Simulation summary

CoCeSiH (P4/nmm) was studied in SOGGA11, where its calculated band gap equals 0.00 eV.
Ag4Au2PtNi (Pc) (2/2 superlattice) was studied in PBEsol, where its volume equals 15.7 Å³/atom.
Within PBEsol, Hf2C (P-3m1) is found to have a volume of 16.1 Å³/atom.
Within r²SCAN, PbLiNaGeBr6 (R3) is found to have a hole mass (harmonic mean over directions) of 0.795 m_e.
Al2BeTe4 (I-4) was studied in HSE06, where its formation energy equals -0.55 eV/atom.
Within PBEsol, CoPt2W (Cmcm) is found to have a density of 18.97 g/cm³, a mean distance to the nearest neighbour of 2.630 Å, a lattice constant a of 5.335 Å, a lattice constant b of 9.471 Å, a lattice constant c of 4.385 Å and a mean distance from W to its 12 nearest neighbours of 2.687 Å.
Ta6AgAu (P4/mmm) (1 + 1 superlattice) was studied in rSCAN (remark: doubtful: it includes the strain energy of another functional's geometry), where its formation energy equals 0.09 eV/atom.
Within rMS-RPBEl, RuSi2 (P4/mmm) is found to have a reflectance at 589 nm of 36.86 %, a refractive index at 589 nm of 3.626, an extinction coefficient at 589 nm of 1.253, a refractive index at 193 nm of 2.661 and an extinction coefficient at 193 nm of 2.868.
Within v2-sregTM, SnAg3 (Imm2) is found to have a reflectance at 589 nm of 76.44 %, a refractive index at 589 nm of 1.624, an extinction coefficient at 589 nm of 4.549, a refractive index at 193 nm of 0.917 and an extinction coefficient at 193 nm of 1.539.
Within HSE06, alpha-PbO2-type tin(IV) oxide is found to have a calculated band gap of 3.09 eV. When SnO2 (Pbcn) is measured, the band gap is 3.74 eV (film, optical transmission).
Within PET-OMat-S (machine-learned potential), Al2Pt3Co (Cm) is found to have a shear modulus (Hill average) of 63.38 GPa, a Young's modulus (Hill average) of 169.6 GPa, a highest zone-centre vibration of the computed cell of 349.2 cm⁻¹, a Poisson's ratio (Hill average) of 0.338, a longitudinal speed of sound in a polycrystal of 4.382 km/s and a transverse speed of sound in a polycrystal of 2.167 km/s.
Within PET-OMAD-S (machine-learned potential), GaZnTi4N2 (P-6m2) (1/1 superlattice) is found to have a volume of 12.7 Å³/atom.
Within HSE06, Pt3Al3Nb2 (Pmmm) (1/1 superlattice) is found to have a density of states within about 0.4 eV of the Fermi level of 0.532 states/eV per atom.
Within r²SCAN, AlCuV (P4/nmm) is found to have a formation energy of -0.22 eV/atom.
Ni2B (I4/mcm) was studied in r²SCAN, where its formation energy equals -0.29 eV/atom. As measured, it has a formation enthalpy of -63.8 kJ/mol, or -0.22 eV/atom (tetragonal, 298 K).
Within PET-OMat-S (machine-learned potential), SnIr2Ge (P-6m2) (1/1 superlattice) is found to have a bulk modulus of 163 GPa.